Calculated properties

| Crystal | Space group | System | experimental value | Functional | Remark | Result |
|---|---|---|---|---|---|---|
| Hf2CN | No. 129 | 2:2 superlattice | - | DFT (PBE) | - | ρ 13.11 g/cm3; mean nearest-neighbour distance 2.257 Å; length of lattice vector a 3.243 Å; c 9.225 Å; mean N–neighbor distance (6 nearest neighbors) 2.312 Å; mean C–neighbor distance (6 nearest neighbors) 2.285 Å |
| AlScB2N4 | No. 156 | 1:1 superlattice | - | DFT (PBEsol) | - | CBM effective mass 1.15 m₀ |
| MoSe2 | - | sheet, two layers, parallel, Se over Se | - | DFT (r2SCAN) | - | electron affinity 3.97 eV |
| GeSe | - | 2D form | - | PBE+SOC | doubtful | VBM depth below vacuum 5.94 eV |
| Ga3InAs2P2 | No. 6 | 4:4 superlattice | - | DFT (PBEsol) | - | V/N 22.6 Å^3/atom |
| WSSe | - | 2D form, bilayer, 180° twist, S above a hollow site | - | PBE+D3(BJ) | doubtful | VBM depth below vacuum 4.33 eV |
| tungsten sulfide (WS2) | - | 2D form | - | HSE06@PBE | - | electron affinity 3.34 eV |
| Zn2HgCdS2Se2 | No. 156 | 1:1 superlattice | - | DFT (PBEsol) | - | direction-averaged hole mass mh (harmonic mean) 0.199 m₀; Hill-averaged shear modulus GH 21.03 GPa; Young's modulus (Voigt–Reuss–Hill average) 56.70 GPa; c11 89.49 GPa; c12 49.46 GPa; c13 42.43 GPa |
| NbVTaCN2 | No. 38 | 1:1 superlattice | - | DFT (r2SCAN) | - | formation energy per atom -0.94 eV per atom |
| cadmium manganese oxide (CdMnO2) | No. 156 | - | - | DFT (LDA) | not the ground state; doubtful | largest atomic spin magnetic moment 3.617 Bohr magnetons |
| TiTaSi4 | F222 | - | - | WC | - | density of states N(E) averaged over approximately EF ± 0.4 eV 0.288 states/eV per atom |
| cubic AlLaO3 | Pm-3m | - | volume = 11.11 Å³/atom (diffraction) | DFT (PBEsol) | - | V/N 10.7 Å^3/atom |